Al1 Cu1 Se1 Te1 (I2₁2₁2₁) | r2SCAN | ε_elec from r2SCAN: 7.78
Mg1 S1 (P6₃/mmc) | r2SCAN | volume per atom: 21.1 Å³/atom [experiment: Mg1 S1 (Fm-3m): volume = 17.61 Å³/atom (diffraction)]